Computed values

| compound | symmetry | case | theory | remark | atomic volume [A^3/atom] | experiment |
|---|---|---|---|---|---|---|
| tetragonal Fe2As | P4/nmm | - | PBE | - | 13.0 | volume = 13.10 Å³/atom (diffraction) |
| monoclinic In₄NPAs₂ | Pm, no. 6 | 62% unlike-species pairs, Pm ordering | PBE | - | 24.9 | - |
| tetragonal In₂GaPAs₂ | I4̄m2, no. 119 | - | PBE | - | 26.6 | - |
| trigonal HfTi₂Mo₃N₆ | P3m1, no. 156 | under biaxial strain of -0.8% in the (0001) plane | PBEsol | - | 9.9 | - |
| tetragonal SrAgSF | P4/nmm, no. 129 | - | PBEsol | - | 18.2 | - |
| Ag5CuGaSn | Pmm2 | -0.75% uniaxial strain along [100] | PBE | - | 17.7 | - |
| tetragonal HfTeF₂ | P4/mmm, no. 123 | under biaxial strain of +2% in the (001) plane | RPBE | - | 25.7 | - |
| monoclinic NiCuAl | Cm, no. 8 | uniaxial strain ε = -1.2% along [001] | EAM (force field) | doubtful: it relaxed to a cell whose proportions differ from the given one's by over 8% | 13.2 | - |
| trigonal LaScO₃ | P3m1, no. 156 | under an applied pressure of 3 GPa | PBE | - | 13.8 | LaScO3 (Pnma) at ambient pressure: volume = 13.31 Å³/atom (diffraction) |
| tetragonal ZnSe | P4/nmm, no. 129 | - | LDA | doubtful: it relaxed to a cell whose proportions differ from the given one's by over 8% | 19.5 | ZnSe (F-43m): volume = 22.55 Å³/atom (diffraction) |
| monoclinic Pd₃Bi₂S₂ | C2/m, no. 12 | - | PBE | - | 21.8 | - |
| cubic ordered InSb₀.₂₅P₀.₇₅ | P4̄3m, no. 215 | under biaxial strain of +1.5% in the (001) plane | PBEsol | - | 27.9 | - |
| hexagonal ordered Zr₀.₅Hf₀.₅N | P6̄m2, no. 187 | - | PW91 | - | 11.9 | - |
| hexagonal TaGe | P6₃/mmc, no. 194 | - | PBE | - | 22.3 | - |
| cubic Hf | Im3̄m, no. 229 | - | LDA | - | 20.3 | Hf (P63/mmc): volume = 22.38 Å³/atom (diffraction) |
| trigonal ZrRuN₂ | P3m1, no. 156 | under an applied pressure of 10 GPa | r2SCAN | - | 11.1 | - |
| tetragonal NaHgP | P4/nmm, no. 129 | - | r2SCAN | - | 22.4 | - |
| orthorhombic MnCoPdNi | Pmmm, no. 47 | under biaxial strain of -1% in the (100) plane | PET-OMat-S (machine-learned potential) | - | 12.4 | - |
| Li2MgMn3O8 | R-3m | -2.4% uniaxial strain along [0001] | PBEsol | - | 9.6 | - |
| trigonal ordered Mg₀.₅Cd₀.₅S | P3m1, no. 156 | uniaxial strain ε = +1.5% along [112̄0] | PET-OMat-S (machine-learned potential) | - | 24.7 | - |
| rhombohedral ordered Al₀.₆Ga₀.₄P₀.₆As₀.₄ | R3m, no. 160 | - | PET-OMat-S (machine-learned potential) | - | 21.9 | - |
| MoSi2-type Au₂Al | - | uniaxial strain ε = -1% along [001] | PET-OMat-S (machine-learned potential) | - | 16.7 | - |
| monoclinic ordered Sn₀.₂₅Ge₀.₇₅ | Cm, no. 8 | - | SevenNet-l3i5 (machine-learned potential) | - | 26.7 | - |
| cubic Laves phase LaAl2 | Fd-3m | - | PBE | - | 22.6 | - |
| monoclinic ordered Na₀.₇₅Li₀.₂₅VO₃ | C2, no. 5 | - | PBE+U | - | 14.5 | - |
| cubic TiF₂ | Fm3̄m, no. 225 | - | SevenNet-l3i5 (machine-learned potential) | - | 11.6 | volume = 11.42 Å³/atom (diffraction) |
| BaPbZr2O6 | Pmm2 | -3% biaxial strain in the (001) plane | SevenNet-0 (machine-learned potential) | - | 15.1 | - |
| monoclinic WMo₂N₃ | C2/m, no. 12 | under biaxial strain of +3% in the (001) plane | PBEsol | - | 10.3 | - |
| monoclinic GeWO₅ | Pm, no. 6 | under an applied pressure of 12 GPa | PBE | - | 12.1 | - |
| tetragonal La₂ScAlO₆ | P4/mmm, no. 123 | - | PBE | - | 12.3 | - |
| orthorhombic Ag₂CuSn | Pmm2, no. 25 | under an applied pressure of 20 GPa | PBE | - | 15.4 | - |
| RbNaTiF6 | F-43m | - | PET-MAD-S 1.6 (machine-learned potential) | - | 16.0 | - |